Calculated properties

Within PET-OMat-S (machine-learned potential), tetragonal NiCuAl2 in P4/mmm is found to have a volume per atom of 12.6 Å³/atom. rhombohedral Li2VNbO6 in R3 was studied in GGA-PBE, where its volume per atom equals 10.3 Å³/atom. Within vdW-DF-C09, hexagonal BaTiO3 is found to have a calculated bandgap energy of 1.75 eV. In the lab, BaTiO3 (P4mm) shows a band gap of 3.3 eV (n-type). trigonal ZrCrN2 in P-3m1 was studied in PET-OMat-S (machine-learned potential) (remark: not the ground state), where its c44 equals 120.4 GPa. Within GGA-PBE, trigonal ZrTa5C6 in P-3m1 is found to have an average DOS within approximately ±0.4 eV of the Fermi level of 0.304 states/eV per atom. Within GGA-PBEsol, trigonal MgCdZnO3 in P3m1 (+2% biaxial strain in the (11-20) plane) (remark: without LO-TO splitting) is found to have a highest phonon wavenumber at q = 0 (without LO–TO splitting) of 512 1/cm. cubic GeTe in Fm-3m was studied in MACE-MPA-0 (machine-learned potential) (remark: doubtful: it includes the strain energy of another functional's geometry), where its E_f equals -0.10 eV/atom. When GeTe (R3m) is measured, the formation enthalpy is -49.6 kJ/mol (at 298 K). rhombohedral ScTaC2 in R-3m (+1.6% biaxial strain in the (0001) plane) was studied in GGA-PBEsol, where its calculated bandgap energy equals 0.00 eV. monoclinic SnCSi2O8 in C2 (-2.25% biaxial strain in the (001) plane) was studied in GGA-PBEsol, where its calculated lowest direct band-gap energy E_dir equals 2.733 eV. hexagonal SnO2 in P63mc (+1.5% biaxial strain in the (0001) plane) was studied in PBE+D3(BJ), where its lowest optical phonon frequency at Γ (imaginary shown as negative) equals 45.73 1/cm. trigonal ZnCd5Te6 in P31m (-2% biaxial strain in the (0001) plane) was studied in Stillinger-Weber (force field), where its total energy per atom referenced to zero strain equals 6.992 meV/atom and its ⟨σ∥⟩ (tension positive) equals -1.724 GPa. Within PET-OMat-S (machine-learned potential), VCrSe2 in C2/m (-2.4% uniaxial strain along [010]) (remark: doubtful: it relaxed to a cell whose proportions differ from the given one's by over 8%) is found to have a total energy per atom referenced to zero strain of 3.070 meV/atom and a uniaxial stress (tension positive) of -2.333 GPa. trigonal MgZnSSe in P3m1 (+1.5% biaxial strain in the (0001) plane) was studied in GGA-PBE, where its lowest optical phonon frequency at Γ (imaginary shown as negative) equals 58.56 1/cm. Within HSE, tetragonal SiSe2 in I-42d is found to have a calculated lowest direct band-gap energy E_dir of 3.113 eV. NbSSe in P63mc (at 1 GPa) was studied in r²SCAN+D3(BJ), where its volume per atom equals 20.4 Å³/atom. orthorhombic SrMn5As3 in Cmcm was studied in GGA-PBE, where its net magnetic moment μ equals 0.00 Bohr magnetons per atom. Within Stillinger-Weber (force field), trigonal HgZnSe2 in P3m1 (remark: without LO-TO splitting) is found to have a highest phonon wavenumber at q = 0 (without LO–TO splitting) of 324 1/cm. tetragonal RuNiSi2 in P4/mmm (at 1.5 GPa) was studied in GGA-PBE (remark: without LO-TO splitting), where its highest phonon wavenumber at q = 0 (without LO–TO splitting) equals 437 1/cm. monoclinic HgAsSe3 in C2/m was studied in vdW-DF-cx (remark: doubtful), where its volume per atom equals 25.8 Å³/atom. Within r²SCAN, orthorhombic NaNO2 in Imm2 is found to have a volume per atom of 12.8 Å³/atom. As measured, it has a volume of 13.92 Å³/atom (diffraction). tetragonal Cu2S (+0.5% uniaxial strain along [110]) was studied in r²SCAN, where its volume per atom equals 14.6 Å³/atom. Measurements on unstrained Cu2S (P43212) find a volume of 15.02 Å³/atom (diffraction). Within AM05+U, monoclinic WV3O8 in C2/m is found to have a net magnetic moment μ of 0.42 Bohr magnetons per atom. orthorhombic GaVO4 in Pmc21 was studied in GGA-PBEsol (remark: doubtful), where its average electron effective mass equals 2.55 m_e. Within GGA-PBE, trigonal Pd2Ni2SeSTe2 in P3m1 is found to have an average DOS within approximately ±0.2 eV of the Fermi level of 0.585 states/eV per atom.